Task: estimate the r²SCAN result for Sc₄CoZn₃ [P4/mmm].
Answer: elongation of the equilibrium shape 1, flatness of the equilibrium shape 1.09, mean surface energy of the equilibrium shape 1.522 J/m², formation energy of a 5 nm particle -0.174 eV per atom and sphericity of the equilibrium shape 0.94

Task: estimate the HSE result for CsHgBr₃ [C2/c].
Answer: calculated band gap 2.04 eV
In the lab, CsHgBr3 (trigonal noncentrosymmetric, P32) shows a band gap of 3.0 eV (powder, UV-vis diffuse reflectance).

Q: What does r²SCAN give for the (11-24) face of TaBeB [P6₃/mmc]?
A: The surface energy is 3.69 J/m2.

Task: estimate the r²SCAN result for Zr₅Al₄ [P6₃/mcm].
Answer: volume 19.9 Å³/atom

Q: What does r²SCAN give for W7Mo24Zn [Fm-3m]?
A: The shear modulus is 127 GPa and the Young's modulus is 331 GPa.

Task: estimate the r²SCAN result for the (010) face of PtIrO₄ [Cmmm].
Answer: surface energy 1.24 J/m2

Q: What does r²SCAN+rVV10 give for YPtSb [F-43m]?
A: The density is 9.54 g/cm³, the energy above competing phases is -163 meV/atom and the cohesive energy is 5.74 eV/atom.

Q: What does r²SCAN give for indium gallium zinc oxide [R3m]?
A: The formation energy is -1.87 eV/atom.

Task: estimate the the study of a defect (r²SCAN, against HSE06's band edges, with one trapped carrier's self-interaction removed) result for Naᵢ in Ca₂Hf₃O₈ [C2/m].
Answer: defect's formation energy in mid-gap, under the growth that favours it -0.72 eV and mid-gap cost of interstitial Na from its element -0.72 eV

Task: estimate the r²SCAN result for HfRh3Ge2 [P63/mmc].
Answer: formation energy -0.79 eV/atom

Task: estimate the r²SCAN result for Li₇Pb₂ [P-3m1].
Answer: density 4.63 g/cm³, energy above competing phases -7 meV/atom, cohesive energy 2.23 eV/atom and states at Fermi level 0.22 per eV per atom
As measured, Li7Pb2 (P321) has a density of 4.6 g/cm³.

Task: estimate the r²SCAN+rVV10 result for talc-1A (Mg₃Si₄O₁₀(OH)₂).
Answer: shear modulus 35 GPa and Young's modulus 87 GPa

Q: What does r²SCAN+U+rVV10 give for Mn2NbS6 [C2/m] (remark: the magnetic order is undecided)?
A: The magnetic moment is 0.77 μB/atom.

Q: What does DD-r²SCANH with spin-orbit coupling give for CdZn₄Se₅ [I-4m2]?
A: The calculated band gap is 2.41 eV.
When Cd0.2Zn0.8Se (alloy, zincblende, F-43m) is measured, the band gap is 2.37 eV (film, 300 K, spectroscopic ellipsometry).

Task: estimate the r²SCAN+rVV10 result for Bi2WO6 [C2/m].
Answer: magnetic moment 0.00 μB/atom

Q: What does r²SCAN give for neutral Va(S) in Mg₂Al₂Te₂S₃ [P-3m1]?
A: The change of the net moment by a vacancy is 0.00 μB.